[r²SCAN] ScMoB4 (Immm): rigidity modulus = 227 GPa, Young's modulus = 526 GPa
[G₀W₀@r²SCAN] CaAgSn (Pnma), start: r²SCAN: excited-electron lifetime at 2 eV from one-shot GW = 9.0 fs, single-shot GW inelastic MFP of excited electrons at 2 eV = 3.6 nm, quasihole lifetime at 2 eV from one-shot GW = 3.0 fs, hole IMFP at 2 eV (G0W0) = 2.0 nm, single-shot GW inelastic MFP of excited electrons at 5 eV = 0.53 nm
[r²SCAN] Na6MgCl8 (Fm-3m): κL along the highest-κ direction at 300 K (r2SCAN, BTE) = 1.62 W/(m K), r2SCAN gain in phonon thermal conductivity at 300 K with all elements monoisotopic = 0.57 %
[AMSET without the carriers' screening of phonons (r²SCAN's bands fitted to HSE06's, with spin-orbit coupling)] Cu2MgGeTe4 (I-42m), temperature: 900, bands: hse06, carriers: holes, doping: 19: p-type carrier mobility at 900 K computed with AMSET = 84 cm²/Vs, AMSET-calculated p-type mobility at 900 K along the axis with the second-highest mobility = 81 cm²/Vs, relative contribution of polar optical phonons to hole scattering in the pure crystal at 900 K = 82 %, Fröhlich scattering rate for holes in the pristine material at 900 K = 33.7 per ps, μh (p = 10¹⁹ cm⁻³, 900 K, AMSET) = 64 cm²/Vs, p-type conductivity at p = 10¹⁹ cm⁻³ and 900 K (AMSET) = 104 S/cm
[r²SCAN] TmCu4Ag(110) slab (F-43m): specific surface energy = 1.7 J/m^2
[r²SCAN+DMFT at 600 K with a fixed double counting] ThZr2Co9 (R-3m) (remark: with mostly assumed scattering): κe(600 K) from paramagnetic DMFT = 17.6 W/(m K)
[r²SCAN, with independent particles] Fe6CoAl (R-3m), gap: HSE06: film thickness required to reach an optical density of 3 at 193 nm = 74 nm, index of refraction of the film at 193 nm = 1.42, imaginary part of the film's refractive index at 193 nm = 1.48
[r²SCAN] V5C2(20-1) slab (C2/m): work function = 4.7 eV
[r²SCAN+rVV10] GeSiTe3 (P-1): rigidity modulus = 6 GPa, Young's modulus = 16 GPa
[AMSET without the carriers' screening of phonons (r²SCAN's bands fitted to HSE06's, with spin-orbit coupling)] CdAlBiTe (R3m): relative contribution of polar optical phonons to hole scattering in the pure crystal at 600 K = 91 %, p-type power factor anisotropy at 600 K (AMSET, best-axis peak over worst-axis value at the same doping) = 2.0, peak thermoelectric power factor (PF) for holes along the most favorable axis calculated with AMSET at 600 K = 14.8 μW/(cm K²), p-type conductivity at p = 10¹⁹ cm⁻³ and 600 K (AMSET) = 245 S/cm, μh (p = 10¹⁹ cm⁻³, 600 K, AMSET) = 153 cm²/Vs
[r²SCAN] MgAl2GeN4 (Pmn2_1), temperature: 300: κL along the highest-κ direction at 300 K (r2SCAN, BTE) = 91.69 W/(m K), average lattice thermal conductivity κL at 300 K without isotope scattering (Boltzmann transport equation, r2SCAN) = 97.17 W/(m K), Γ_4ph/Γ_total of heat-carrying phonons at 300 K (r2SCAN, BTE) = 1.6 %, phonon mean free path at 50% cumulative lattice thermal conductivity at 300 K (BTE, r2SCAN) = 357.4 nm, lattice thermal conductivity along the a axis at 300 K from the Boltzmann transport equation with r2SCAN = 91.69 W/(m K), r2SCAN lattice thermal conductivity κL in the b direction at 300 K from the phonon Boltzmann equation = 83.56 W/(m K)
[r²SCAN+rVV10] AgCuIn2Te2S2 (C2): κL along the highest-κ direction at 300 K (r2SCAN, BTE) = 1.98 W/(m K)
[r²SCAN] Er6MnTe2 (P-62m): intermediate-to-maximum principal plasma frequency ratio = 0.63, solar absorptivity of a planar surface = 49 %, light transmittance τv of a layer of thickness 10 nm under daylight illumination = 33 %, plasmonic quality factor −ε1/ε2 at 633 nm = 0.01, reflectivity at 633 nm = 49 %, polarization contrast in reflectance at 633 nm = 1 points
[HSE06] SbSiTe3 (R-3): net spin moment = 0.0 Bohr magnetons per atom
[r²SCAN] Hf4GaGe (I422): bulk elastic modulus = 134 GPa
[optB86b-vdW] NaAuIn2 (Cmcm): calculated bandgap energy = 0.0 eV
[r²SCAN] ZnSc6S4 (Cmcm): ρ = 3.71 g/cm3, E_hull (compound itself excluded from the hull) = -9 meV atom⁻¹, atomization energy per atom = 5.04 eV atom⁻¹, D(EF) = 0.59 per eV per atom
[r²SCAN] Pd3Cu13(011) slab (Amm2): specific surface energy = 1.8 J/m^2
[r²SCAN] Y2AgTe(10-14) slab (R-3m): specific surface energy = 0.7 J/m^2
[r²SCAN] Bi2HgO4 (C2/m): ΔEf = -1.0 eV atom⁻¹
[the Boltzmann equation for a metal (r²SCAN, scaled by Ziman's formula, with PBEsol's spin-orbit correction)] KAgSn3 (I4mm): ρph(77 K) from Ziman's formula (r2SCAN, with any SOC correction) = 7.59 uOhm cm
[r²SCAN] MgHgSi2P4 (I-4): ΔEf = -0.3 eV atom⁻¹
[r²SCAN] HoRu2Si2 (I4/mmm): cell volume per atom = 16 Å³/atom [measured: volume 16.37 Å³/atom (diffraction)]
[r²SCAN, harmonic] Sc2PdCu2 (I4/mmm): r2SCAN frequency of the lowest optical mode at Γ (negative values denote imaginary frequencies) = 113 1/cm, r2SCAN wavenumber of the highest optical mode at Γ excluding the non-analytical term = 270 1/cm, minimum r2SCAN phonon frequency at cell-doubling zone-boundary points (negative if imaginary) = 25 1/cm, r2SCAN imaginary soft-mode frequency (most negative value, 0 if none) = 0 1/cm, highest phonon frequency calculated with r2SCAN = 279 1/cm, average phonon frequency (r2SCAN) = 151 1/cm